First-principles data

Si5C3Sn2 [Cm] by MACE-MPA-0 (machine-learned potential) => volume per atom 17.1 Å³/atom
Al2Co [P-3m1, trigonal] by MEAM (force field) (remark: doubtful: it relaxed to a cell whose proportions differ from the given one's by over 8%) => volume per atom 13.9 Å³/atom
Ag [R-3m, rhombohedral] by DFT (PBEsol) => volume per atom 16.6 Å³/atom; vs expt.: Ag (Fm-3m): volume = 17.05 Å³/atom (293 K, diffraction)
MgZnSc4S8 [F-43m, cubic] by DFT (r2SCAN) => volume per atom 21.2 Å³/atom
zinc-blende GaSb [F-43m] by MACE-MPA-0 (machine-learned potential) => volume per atom 29.8 Å³/atom
WMoTe4 [Pmmn] by DFT-LDA => volume per atom 24.4 Å³/atom
Fe3WCo2Ni2 [Cmm2, orthorhombic] by MACE-MPA-0 (machine-learned potential) => volume per atom 11.7 Å³/atom
Al6P3Sb2As [C2, monoclinic] by DFT (PBE) => volume per atom 24.1 Å³/atom
Zr [Cmcm, orthorhombic] by MACE-MPA-0 (machine-learned potential) => volume per atom 23.5 Å³/atom; vs expt.: Zr (Im-3m): volume = 23.72 Å³/atom (diffraction)
CdIn2Se4 [Aem2, orthorhombic] by PW91 => volume per atom 29.8 Å³/atom
Cd6S3Te2Se [P31m] by PET-OMat-S+D3(BJ) (machine-learned potential) => volume per atom 28.8 Å³/atom
SnSi4C5 [R3m] by GFN1-xTB (tight binding) => volume per atom 11.7 Å³/atom
Ga3AlP4 [Amm2, orthorhombic] by DFT-LDA => volume per atom 19.8 Å³/atom
AlScO3 [P3m1, trigonal] by PBE+D3(BJ) => volume per atom 11.1 Å³/atom; vs expt.: AlScO3 (Pnma): volume = 9.30 Å³/atom (diffraction)
LaNiSi [I41md, tetragonal] by DFT-LDA => volume per atom 19.2 Å³/atom
Rb2NaScF6 [Fm-3m] by DFT (PBEsol) => volume per atom 15.8 Å³/atom
CrNiTe2 [P-3m1, trigonal] by DFT (PBE) => volume per atom 20.1 Å³/atom
Hf2TiGeO8 [P2, monoclinic] by MACE-MPA-0 (machine-learned potential) => volume per atom 12.7 Å³/atom
SnSiO4 [P2, monoclinic] by DFT (r2SCAN) => volume per atom 15.6 Å³/atom
Ta3Ge4Si2 [C222, orthorhombic] by rev-vdW-DF2 => volume per atom 15.9 Å³/atom
Ga5As3Sb2 [R3m] by DFT (PBE) => volume per atom 26.2 Å³/atom
L12 Fe3Ni [Pm-3m] by MACE-MPA-0 (machine-learned potential) => volume per atom 11.6 Å³/atom
WC-type TaC [P-6m2] by AM05 => volume per atom 11.3 Å³/atom; vs expt.: TaC (Fm-3m): volume = 11.04 Å³/atom (diffraction)
Cd5STe4 [R3m, rhombohedral] by PET-MAD-S 1.6 (machine-learned potential) => volume per atom 33.1 Å³/atom